DFT results

Calculations on the (110) surface of MgIn (P4/mmm) (6.9 Å film) with GGA-PBEsol yield a WF of 3.9 eV. Calculations on Cu substituting for Mn in rhodochrosite (MnCO3) (R-3c) (1 in 8) with GGA-PBEsol yield a calculated largest gap near E$_{F}$ of 1.675 eV and a calculated occupied-unoccupied gap of 0.000 eV. Calculations on a (11$\bar{2}$0)-oriented Pb$_{2}$STe surface (R$\bar{3}$m, rhombohedral) (6.7 Å thick film) with HSEsol yield an ionisation energy of 4.7 eV. With GGA-PBEsol, we obtain for a (10$\bar{1}$0)-oriented Fe2P-type Pt$_{2}$Ge surface (17.6 Å thick film) a specific surface energy of 1.6 J/m^2. With PBE+D3(BJ), we obtain for a Se substitutional on S in zinc blende calcium sulfide (1 in every 16 substituted) (remark: doubtful: it includes the strain energy of another functional's geometry) a substitutional energy of 0.5 eV. Calculations on an ultrathin sheet of Bi2Te3-type indium(III) telluride (3 layers thick) with DFT-LDA yield a density of states N(E) averaged over approximately E$_{F}$ ± 0.2 eV of 0.353 states/eV per atom. With PET-OMAD-S (machine-learned potential), we obtain for Bi$_{2}$SrBa$_{3}$ (Immm, orthorhombic) an E$_{f}$ of -0.8 eV atom⁻¹. Calculations on a (001)-oriented Au$_{2}$Pd surface (Cmcm, orthorhombic) (6.2 Å thick film) with GGA-PBE (remark: doubtful) yield a density of states N(E) averaged over approximately E$_{F}$ ± 0.2 eV of 0.490 states/eV per atom. Calculations on a neutral Ag vacancy defect in AlAg (R$\bar{3}$m, rhombohedral) (Al-rich case, periodic cell with 32 atoms) with r2SCAN+D3(BJ)-ATM yield an energy of formation of 0.7 eV. With GGA-PBE, we obtain for cubic palladium diselenide an E$_{f}$ of -0.3 eV atom⁻¹. With TPSS, we obtain for a Cl substitutional on B in AlB2-type yttrium diboride (doped at 1 in 16, biaxially strained by -1% in the (0001) plane) a density of states N(E) averaged over approximately E$_{F}$ ± 0.4 eV of 0.263 states/eV per atom. Calculations on Ti$_{2}$ZrHfO$_{8}$ (C222, orthorhombic) with revPBE (remark: doubtful: it includes the strain energy of another functional's geometry) yield a mixing energy relative to HfTiO$_{4}$ and ZrTiO$_{4}$ in the I$\bar{4}$m2 structure of 0.287 meV/atom. Calculations on Al$_{3}$GaN$_{4}$ (Pm, monoclinic) with GGA-PBE yield a mean atomic volume of 11 Å^3/atom. Calculations on a (001)-oriented VTiSi$_{4}$ surface (P2/c, monoclinic) (11.5 Å thick film) with MS2 yield a density of states N(E) averaged over approximately E$_{F}$ ± 0.2 eV of 0.497 states/eV per atom. Calculations on a W substitutional on Zr in rock salt zirconium carbide (Fm$\bar{3}$m, cubic) (1 in every 16 substituted) with GGA-PBEsol yield a density of states N(E) averaged over approximately E$_{F}$ ± 0.4 eV of 0.205 states/eV per atom. With r2SCAN+D3(BJ), we obtain for an ultrathin sheet of ZnPS$_{3}$ (C2/m, monoclinic) (3 layers thick) a conduction-band effective mass of 0.27 m_0. With GGA-PBE, we obtain for the neutral Li interstitial in willemite-II silicon nitride (28 atoms per supercell) (remark: doubtful) a total spin magnetic moment of the cell of 0.035 μ_B and a highest spin moment of any atom of 0.002 μ_B. Calculations on a (11$\bar{2}$0)-oriented gallium oxide surface (R$\bar{3}$, rhombohedral) (7.6 Å thick film) with r2SCAN+D4 yield a specific surface energy of 1.6 J/m^2. With r²SCAN, we obtain for a (11$\bar{2}$0)-oriented SnGe surface (P3m1, trigonal) (H-terminated 8.6 Å slab) an E$_{vac}$ − E$_{CBM}$ of 3.8 eV. Calculations on Hf2NbZr3C3N3 (P31m) with GGA-PBE yield a bulk modulus K of 239 GPa. With GGA-PBE, we obtain for a film, in (001) orientation, of Au$_{2}$Sc (with a thickness of about 13 Å) an a of 3.572 angstrom, a mean nearest-neighbor separation of 2.904 angstrom and a thickness d from the bottommost to the topmost atom of 11.70 angstrom. Calculations on the (110) surface of TiTaRu2 (P4/mmm) (8.7 Å film) with r²SCAN yield a WF of 4.6 eV. With GGA-PBE, we obtain for Al$_{2}$InScN$_{4}$ (Pm, monoclinic) a calculated largest gap near E$_{F}$ of 2.108 eV and a calculated occupied-unoccupied gap of 2.108 eV. As measured, Al (Fm-3m) has a volume of 16.60 Å³/atom (diffraction). Calculations on alpha-aluminum with r²SCAN yield a mean atomic volume of 16 Å^3/atom. Measurements on CoSi2 (Fm-3m) find a work function of 4.4 eV. With GGA-PBEsol, we obtain for a (110)-oriented cobalt disilicide surface (P4/mmm, tetragonal) (7.6 Å thick film) a WF of 4.8 eV. With HSE06@PBE, we obtain for a (0 1 0)-oriented surface of Ge₃SSeTe (Cm) (5.9 Å film) a calculated lowest direct bandgap of 1.132 eV. With PBE+D3(BJ), we obtain for a neutral S vacancy defect in Pt$_{2}$SSe$_{3}$ (Pm, monoclinic) (24 atoms per supercell) an average outward movement of the atoms coordinating the defect site of 0.006 angstrom and a largest displacement of a host atom of 0.091 angstrom. With LAK, we obtain for a (010)-oriented SnPb$_{4}$Se$_{5}$ surface (R$\bar{3}$m, rhombohedral) (6.4 Å thick film) a WF of 4.0 eV. When GaAs (cubic, F-43m) is measured, the electron affinity is 4.07 eV. With DFT-LDA, we obtain for a (10$\bar{1}$0)-oriented WZ gallium arsenide surface (10.6 Å thick film) an E$_{vac}$ − E$_{CBM}$ of 4.4 eV. With DFT-LDA, we obtain for the (0001) surface of ilmenite-type LiNbO3 (R-3) (4.7 Å film) (remark: doubtful: it includes the strain energy of another functional's geometry) a specific surface energy of 0.4 J/m^2. With DFT-LDA, we obtain for the (010) surface of CoPtGeSi (Pmc21) (18.1 Å film) a density of states N(E) averaged over approximately E$_{F}$ ± 0.2 eV of 0.334 states/eV per atom. Calculations on a neutral Zr-on-Ti antisite defect in Ti$_{2}$ZrPb$_{3}$O$_{9}$ (Cmm2, orthorhombic) (30 atoms per supercell) with r²SCAN yield a calculated largest gap near E$_{F}$ of 2.663 eV and a calculated occupied-unoccupied gap of 2.663 eV.